Computed values

r2SCAN run on BaCu2O3 (I41/amd) finished: average volume per atom = 14.4 Å³ per atom
r2SCAN run on LiK3SiO4 (P21/c) finished: enthalpy of formation = -2.33 eV per atom
r2SCAN run on RuZr2O6 (P21/c) finished: max. atomic moment = 1.08 μB, saturation magnetisation μ_0M_s = 0.00 T, energy gain of the FM state over the most stable alternative spin configuration = -17 meV per magnetic atom
r2SCAN run on TiGa3Si2 (P6/mmm) finished: D_calc = 5.57 g/cm3, formation energy with respect to competing phases = 256 meV/atom, cohesive energy (E_coh) = 3.77 eV per atom, N(EF) = 0.33 per eV per atom
r2SCAN run on Pd2ZnSiO5 (P4/nmm) finished: max. atomic moment = 1.19 μB, saturation magnetisation μ_0M_s = 0.00 T, energy gain of the FM state over the most stable alternative spin configuration = -132 meV per magnetic atom
r2SCAN run on Al3NiLa (I4mm) finished: D_calc = 4.81 g/cm3, formation energy with respect to competing phases = 47 meV/atom, cohesive energy (E_coh) = 4.44 eV per atom, N(EF) = 0.52 per eV per atom
r2SCAN run on OsScO4 (P21/c) finished: energy of the lowest non-altermagnetic order relative to the lowest altermagnetic order = -13.1 meV per magnetic atom
r2SCANh run on CdTeO2F2 (I41md) finished: average volume per atom = 15.6 Å³ per atom
HSE06 run on PdCu4O5 (C2/c) finished: enthalpy of formation = -0.69 eV per atom
r2SCAN+DMFT at 600 K with a fixed double counting, paramagnetic run on Co3FeY2Lu2C4 (P-4m2), double counting: fixed, bands: r2scan, kelvin: 600 finished: band gap of the paramagnetic state from DMFT = 0.0 eV, max. long-lived local moment mz (DMFT, PM phase) = 1.02 μB, maximum instantaneous local moment along a single axis (DMFT) = 1.94 μB
r2SCAN+rVV10 run on Mg2BiSe3F (P2/c), spin-restricted finished: average volume per atom = 21.5 Å³ per atom
r2SCAN run on BaRh2Ge2As4 (P21/c) finished: average volume per atom = 22.2 Å³ per atom
r2SCAN run on In3N (P3m1) finished: D_calc = 7.03 g/cm3, cohesive energy (E_coh) = 3.04 eV per atom
r2SCAN run on Fe2CrV3 (P-3m1) finished: B0 = 106 GPa
r2SCAN run on Sc2CuS4 (Fd-3m) finished: D_calc = 3.35 g/cm3, formation energy with respect to competing phases = 70 meV/atom, cohesive energy (E_coh) = 4.98 eV per atom, N(EF) = 0.43 per eV per atom
r2SCAN+rVV10 run on OsLuTm4Te4 (P-1) finished: enthalpy of formation = -1.24 eV per atom
HSE06 run on LaBO3 (Pnma) finished: calculated Eg = 6.67 eV
r2SCAN run on CoNi3Be4 (Cmmm) finished: B0 = 204 GPa
r2SCAN run on Mo2MnO7 (C2/c) finished: max. atomic moment = 4.02 μB, saturation magnetisation μ_0M_s = 0.00 T, energy gain of the FM state over the most stable alternative spin configuration = -25 meV per magnetic atom
r2SCAN run on GaCr (R-3m) finished: average volume per atom = 14.9 Å³ per atom [expt.: volume = 13.78 Å³/atom (diffraction)]
r2SCAN run on Mn2Si5N8 (P21) finished: max. atomic moment = 3.98 μB, saturation magnetisation μ_0M_s = 0.00 T, energy gain of the FM state over the most stable alternative spin configuration = -74 meV per magnetic atom
r2SCAN run on Sn2SrAs2 (R-3m) finished: D_calc = 5.63 g/cm3, cohesive energy (E_coh) = 3.44 eV per atom, N(EF) = 0.012 per eV per atom
r2SCAN+rVV10 run on ScAsF8 (Pnma) finished: D_calc = 3.12 g/cm3, formation energy with respect to competing phases = 2 meV/atom, cohesive energy (E_coh) = 4.50 eV per atom
r2SCAN run on RuCaSiO5 (C2/c) finished: enthalpy of formation = -2.46 eV per atom